As measured, ThN (Fm-3m) has a formation enthalpy of -391.2 kJ/mol, or -2.027 eV/atom (298.15 K, National Bureau of Standards selected value). According to PBE, rocksalt thorium nitride has a formation energy of -1.5 eV per atom.
When SrTiO3 (Pm-3m) is measured, the C44 is 127 GPa (cubic). According to vdW-DF2, cubic strontium titanium trioxide [Pm3̄m] has an elastic constant C33 of 289 GPa, an elastic constant C44 of 107 GPa and an elastic constant C66 of 107 GPa.
According to RPBE, rock-salt SmTe [Fm-3m] (4f electrons in the valence) has a formation energy of -1.6 eV per atom.
In experiments on Nb5Si3 (I4/mcm), the formation enthalpy is -485.3 kJ/mol (298 K). At the rev-vdW-DF2 level, pentaniobium trisilicide [I4/mcm] shows a formation energy of -0.7 eV per atom.
At the r2SCAN level, Cd2SnO4 [Pbam] shows a formation energy of -1.5 eV per atom.
When Ni3V (I4/mmm) is measured, a = 3.542, c = 7.173 Å (D022). According to PBE+D3, D022 Ni₃V [I4/mmm] has a lattice constant a of 3.488 Å and a lattice constant c of 7.125 Å.
In the lab, MnAl2O4 (Fd-3m) shows a C44 of 124.9 GPa (single crystal, Brillouin scattering). At the r²SCAN+U level, manganese(II) aluminate spinel [Fd3̄m] shows an elastic constant C33 of 273 GPa, an elastic constant C44 of 112 GPa and an elastic constant C66 of 112 GPa.
Experimentally, KMnF3 (Pm-3m) has an ordered moment of 5 μB (perovskite, for Mn). According to PBE+U, cubic perovskite potassium trifluoromanganate has a spin moment of Mn of 4.25 μB.
Measurements on InN (P63mc) find a refractive index of 2.8 (wurtzite, at 555 nm, 300 K). At the HSE06 level, wurtzite indium mononitride [P6₃mc] (based on the r2SCAN crystal structure) (remark: on the structure from r²SCAN, of the electrons alone, at long wavelengths) shows a refractive index of 2.70 and a birefringence of 0.0378.
Experiment gives Rh2MnSn (Fm-3m) a volume of 15.27 Å³/atom (diffraction). According to r²SCAN+D4, Heusler Rh2MnSn [Fm-3m] has a volume of 15 Å³ per atom.
In the lab, MgCO3 (R-3c) shows a bulk modulus of 114 GPa (magnesite, single crystal, 298 K, adiabatic). According to AM05, Reuss's bound, as under hydrostatic pressure, magnesite (MgCO3) [R-3c] has a bulk modulus of 101 GPa.
In the lab, RbCl (Fm-3m) shows a highest zone-centre phonon of 118 cm⁻¹ (film, far-infrared transmission). According to LAK, B1 rubidium chloride (remark: without LO-TO splitting) has a highest zone-center phonon of 132 cm⁻¹.